First-principles data

With DFT (LDA), we obtain for HfSnS3Te (P3m1) a volume per atom of 23.3 Å³ per atom.
With hybrid DFT (HSE06), we obtain for Au2Ge2BiSb (No. 6) (-0.5% uniaxial strain along [001]) (remark: doubtful: it relaxed to a cell whose proportions differ from the given one's by over 8%) a volume per atom of 22.6 Å³ per atom.
With r²SCAN+D3(BJ)-ATM+SOC, we obtain for CsCdYF6 (No. 149) a volume per atom of 21.5 Å³ per atom.
With DFT (r2SCAN), we obtain for Ti3Ru3Ir2RhAl3 (No. 44) a volume per atom of 13.9 Å³ per atom.
With hybrid DFT (HSE06), we obtain for Mg3Co2Cu (Cmmm) a volume per atom of 13.9 Å³ per atom.
Calculations on white P (No. 2) with DFT (LDA) yield a volume per atom of 22.5 Å³ per atom. Experimentally, P (P-1) has a volume of 26.47 Å³/atom (158 K, diffraction).
Calculations on V7Cu (Im-3m) with MACE-MPA-0 (machine-learned potential) yield a volume per atom of 13.1 Å³ per atom.
With DFT (LDA), we obtain for AlB3P2Sb2 (No. 35) (at 6 GPa) a volume per atom of 15.6 Å³ per atom.
With GFN1-xTB (tight binding), we obtain for Ti2Se3 (R-3c) (+1% biaxial strain in the (0001) plane) a volume per atom of 20.4 Å³ per atom.
With hybrid DFT (HSE06), we obtain for RhPt2Sn (No. 123) (+2.4% uniaxial strain along [110]) a volume per atom of 15.8 Å³ per atom.
With DFT (PBEsol), we obtain for BePb4SSe4 (No. 160) a volume per atom of 30.7 Å³ per atom.
Calculations on Ti2ZnGa (No. 123) with DFT (r2SCAN) yield a volume per atom of 15.3 Å³ per atom.
With DFT (PBEsol), we obtain for Ti6O (No. 162) (+1.2% uniaxial strain along [0001]) a volume per atom of 14.9 Å³ per atom. Measurements on unstrained Ti6O (P-31m) find a volume of 15.43 Å³/atom (diffraction).
With TPSS, we obtain for zinc-blende PbS a volume per atom of 36.7 Å³ per atom. Experiment gives PbS (Fm-3m) a volume of 25.91 Å³/atom (150 K, diffraction).
With DFT (LDA), we obtain for MgGeP2O8 (No. 12) (-1% uniaxial strain along [001]) a volume per atom of 10.1 Å³ per atom.
With r²SCAN+D3(BJ), we obtain for WV2S5Te (No. 8) a volume per atom of 19.0 Å³ per atom.
With hybrid DFT (HSE06), we obtain for ordered In0.2Ga0.4Al0.4N (No. 160) a volume per atom of 11.8 Å³ per atom.
With r²SCAN+SOC, we obtain for PdAuZn (No. 107) (+0.75% biaxial strain in the (001) plane) a volume per atom of 15.1 Å³ per atom.
With SCAN, we obtain for zinc-blende MgSe (-2.25% biaxial strain in the (110) plane) a volume per atom of 25.5 Å³ per atom.
With hybrid DFT (HSE06), we obtain for GeMo3C3Sn (No. 38) a volume per atom of 15.5 Å³ per atom.
Calculations on ordered AlSb0.5As0.5 (No. 115) (2 + 2 superlattice) with DFT (PBEsol) yield a volume per atom of 25.9 Å³ per atom.
Calculations on HgSnZn2Te4 (No. 82) with DFT (PBEsol) yield a volume per atom of 33.2 Å³ per atom.
Calculations on ordered Mg0.25Cd0.75S0.25Te0.75 (No. 156) with DFT (PBEsol) yield a volume per atom of 31.2 Å³ per atom.
Calculations on BaMgO2 (No. 152) with DFT (LDA) yield a volume per atom of 16.4 Å³ per atom.
Calculations on TiAuIn (No. 216) with DFT (PBEsol) yield a volume per atom of 20.3 Å³ per atom.
With MACE-MPA-0 (machine-learned potential), we obtain for ordered Ga0.5Al0.5N (No. 166) a volume per atom of 9.0 Å³ per atom.
Calculations on Sb3AlNAs3 (Cm) (+3% biaxial strain in the (001) plane) with DFT (PBEsol) yield a volume per atom of 24.8 Å³ per atom.
Calculations on ordered SrCaSi0.5Ge0.5O4 (No. 5) with r²SCAN+D3(BJ) yield a volume per atom of 14.2 Å³ per atom.
With DFT (PBEsol), we obtain for ordered InAs0.8Sb0.2 (No. 160) (at 0.5 GPa) a volume per atom of 29.2 Å³ per atom.
Calculations on SmOsGe3 (I4mm) with PET-OMat-S (machine-learned potential) yield a volume per atom of 20.0 Å³ per atom.
Calculations on zinc-blende BP (-1% uniaxial strain along [110]) with PBE0 yield a volume per atom of 11.4 Å³ per atom. As measured, unstrained BP (F-43m) has a volume of 11.68 Å³/atom (diffraction).
Calculations on NbAs (No. 109) (+2.4% biaxial strain in the (100) plane) with PET-MAD-S 1.6 (machine-learned potential) yield a volume per atom of 18.0 Å³ per atom. Experimentally, unstrained NbAs (I41md) has a volume of 17.39 Å³/atom (diffraction).